Computed values

## Lu2MgS4 (Pnma)
r2SCAN meta-GGA results
magnetic moment: 0.0 Bohr magnetons per atom

## Ag₈BiBr₄₈Cs₁₆Sc₇ (Fm3̄m)
HSEsol results
ΔHf: -1.6 eV atom⁻¹

## GeV(100) slab (P2₁3)
r2SCAN meta-GGA results
E_surf: 1.7 J/m2

## Te₄Zr₅ (I4/m)
r2SCAN meta-GGA results
ΔHf: -1.0 eV atom⁻¹

## Fe6Ge2Si (P-62m)
r2SCAN meta-GGA results
average volume per atom: 12 A^3/atom

## AgCu₁₆Ge₇Mg₈Te₃₂ (I4̄2m)
r2SCAN+rVV10 results
ΔHf: -0.3 eV atom⁻¹

## BaCaTi2O6 (Amm2), (102) surface
r2SCAN meta-GGA results
remark: may be polar
E_surf: 2.4 J/m2

## half-Heusler NbRuSb (F-43m)
r2SCAN+rVV10 results
average volume per atom: 19 A^3/atom

## EuMgPd (Pnma)
BEEF-vdW results
calculated density: 6.36 g/cm3
energy relative to competing phases: -36 meV atom⁻¹
electronic DOS g(EF): 0.58 per eV per atom

## CaHfN₂ (R3̄m)
HSE06 hybrid DFT results
theoretical electronic band gap: 1.4 eV

## Mg3CdTe4 (P-43m), interstitial Fe
the study of a defect (r2SCAN+rVV10, against HSE06's band edges) results
ΔEf of the defect at midgap under optimal growth conditions for its formation: 2.15 eV
interstitial E_f at EF = Eg/2 (elemental chemical potential): 2.15 eV

## Bi₂S₅Sr₂ (Pnma)
HSE06+D3 results
average volume per atom: 25 A^3/atom

## L12 FePd₃ (Pm3̄m)
r2SCAN meta-GGA results
bulk modulus K: 187 GPa
experiment: bulk modulus = 183 GPa (atomically ordered cubic (Cu3Au type), high-pressure powder neutron diffraction)

## NbSbSi (P4/nmm)
DFT (PBEsol) results
theoretical electronic band gap: 0.0 eV

## Br₉K₂Nb₃(001) slab (C2/m)
r2SCAN+rVV10 results
valence band maximum below the vacuum level: 4.9 eV

## Zr2AlGe (P21/m), (010) surface
r2SCAN meta-GGA results
E_surf: 1.9 J/m2

## NiPdSi₂(111) slab (Pmc2₁), no spin
r2SCAN meta-GGA results
E_surf: 1.5 J/m2

## Sn₄(CO₃)I₆·H₂O(110) slab (P2₁/m)
HSE06, as a correction to r2SCAN+rVV10 results
ionisation energy calculated with HSE06: 5.91 eV

## LiMgO₄Sb (Imma)
HSE06 hybrid DFT results
average volume per atom: 11 A^3/atom

## chalcopyrite cadmium silicon diarsenide
DFT (PBEsol) results
shear elastic modulus: 32 GPa
Young's modulus (Y): 84 GPa

## DyFeSi (P4/nmm)
r2SCAN meta-GGA results
bulk modulus K: 95 GPa

## Ga₂IrNi₅ (Pbam)
r2SCAN meta-GGA results
bulk modulus K: 213 GPa

## wolframite-type scandium orthotantalate
r2SCAN meta-GGA results
particle elongation (Gibbs–Wulff construction): 1.28
particle flatness (Wulff model): 1.151
surface area fraction of the dominant form on the equilibrium crystal shape: 30 %
mean surface energy of the equilibrium morphology: 1.27 J/m2
formation energy of a 5 nm nanoparticle: -3.362 eV atom⁻¹
ECS sphericity: 0.93

## Y2NiGaSi5 (Amm2)
r2SCAN meta-GGA results
bulk modulus K: 95 GPa